Calculated properties

Q: What does PBEsol give for orthorhombic EuPd (Cmcm, No. 63)?
A: The formation energy is -0.70 eV per atom.

Q: What does PBEsol give for HgBe4S3Se2 (Imm2)?
A: The formation energy is -0.75 eV per atom.

Task: estimate the r²SCAN+D3(BJ) result for C16H4F6P2O2 (P-1).
Answer: formation energy -0.43 eV per atom

Q: What does HSE06 give for tetragonal Al5SiTe4 (I4/m, No. 87)?
A: The formation energy is -0.17 eV per atom.

Q: What does HSE06 give for trigonal Co2AuCuSn4 (P-3m1, No. 164)?
A: The formation energy is 0.09 eV per atom.

Task: estimate the SOGGA result for Cu2GeTe3 (Immm).
Answer: formation energy -0.01 eV per atom
Experiment gives Cu2GeTe3 (phase not stated) a formation enthalpy of -92 kJ/mol (298 K, EMF).

Task: estimate the PBEsol result for orthorhombic K3Na6SbAs2O12 (I222, No. 23).
Answer: formation energy -1.72 eV per atom

Task: estimate the PET-MAD-S 1.6 (machine-learned potential) result for η-AuSn4 (Ccce) (started as Aea2).
Answer: formation energy 0.03 eV per atom
In the lab, AuSn4 (Aea2) shows a formation enthalpy of -39.5 kJ/mol (solution calorimetry).

Q: What does HSE06 give for rhombohedral LuInSe2 (R-3m, No. 166)?
A: The formation energy is -1.42 eV per atom.

Task: estimate the PBEsol result for cubic NaAu3MnTe4 (P-43m, No. 215).
Answer: formation energy -0.11 eV per atom

Task: estimate the PBEsol result for FePt6Cu (P4/mmm).
Answer: formation energy -0.16 eV per atom

Task: estimate the MACE-MPA-0 (machine-learned potential) result for monoclinic Cu2MgSnSTe3 (Cm, No. 8).
Answer: formation energy -0.39 eV per atom

Q: What does RPA@r²SCAN give for orthorhombic WCrFe (Imma, No. 74)?
A: The formation energy is 0.08 eV per atom.

Q: What does MS-PBEl give for rhombohedral PdBiSn (R3m, No. 160) (remark: doubtful: it includes the strain energy of another functional's geometry)?
A: The formation energy is -0.17 eV per atom.

Q: What does PBEsol give for tetragonal TiPtS4 (I41md, No. 109)?
A: The formation energy is -0.66 eV per atom.

Task: estimate the HSE06 result for tetragonal LaAu2Cu2 (I4/mmm, No. 139).
Answer: formation energy -0.40 eV per atom

Q: What does HSE06 give for YScO4 (Cm)?
A: The formation energy is -3.08 eV per atom.

Q: What does LDA give for tetragonal ordered PtIn0.2Al0.8 (P4/mmm, No. 123)?
A: The formation energy is -0.87 eV per atom.

Task: estimate the HSE06 result for rhombohedral CsSrCaO6Cl (R3, No. 146).
Answer: formation energy -1.06 eV per atom

Q: What does PBEsol give for RuCoNiSi6 (Imm2)?
A: The formation energy is -0.48 eV per atom.

Task: estimate the r²SCAN result for TiWS3Se (R3m) (remark: doubtful: it includes the strain energy of another functional's geometry).
Answer: formation energy -1.05 eV per atom

Q: What does SCAN+rVV10 give for CsKMgPb (Ama2) (remark: doubtful: it includes the strain energy of another functional's geometry)?
A: The formation energy is -0.25 eV per atom.

Task: estimate the SevenNet-0 (machine-learned potential) result for orthorhombic SrScAgSSe2 (Cmcm, No. 63).
Answer: formation energy -1.44 eV per atom

Q: What does LDA give for triclinic Cs2NaLi2Br5 (P-1, No. 2) (remark: doubtful: it includes the strain energy of another functional's geometry)?
A: The formation energy is -2.09 eV per atom.

Q: What does PET-OMat-S (machine-learned potential) give for rhombohedral TiW2Mo3Co7 (R3m, No. 160)?
A: The formation energy is -0.08 eV per atom.

Task: estimate the r²SCAN result for hexagonal U3O8.
Answer: formation energy -3.43 eV per atom
In experiments on U3O8 (alpha), the formation enthalpy is -3574.8 kJ/mol (298 K).

Q: What does HSE06 give for cubic Zn3MgO (Pm-3m, No. 221)?
A: The formation energy is -0.08 eV per atom.

Q: What does HSE06 give for tetragonal Sr3TiSnO7 (I4mm, No. 107)?
A: The formation energy is -2.78 eV per atom.

Task: estimate the r²SCAN result for rhombohedral AlInTe3 (R3m, No. 160) (remark: doubtful: it includes the strain energy of another functional's geometry).
Answer: formation energy -0.43 eV per atom

Task: estimate the PBEsol result for tetragonal CaAg2O4 (I41/a, No. 88).
Answer: formation energy -1.09 eV per atom

Task: estimate the PBEsol result for hexagonal Ni8AgAu3 (P-6m2, No. 187).
Answer: formation energy 0.26 eV per atom

Q: What does RPA@r²SCAN give for hexagonal MgV2B6 (P6/mmm, No. 191)?
A: The formation energy is -0.52 eV per atom.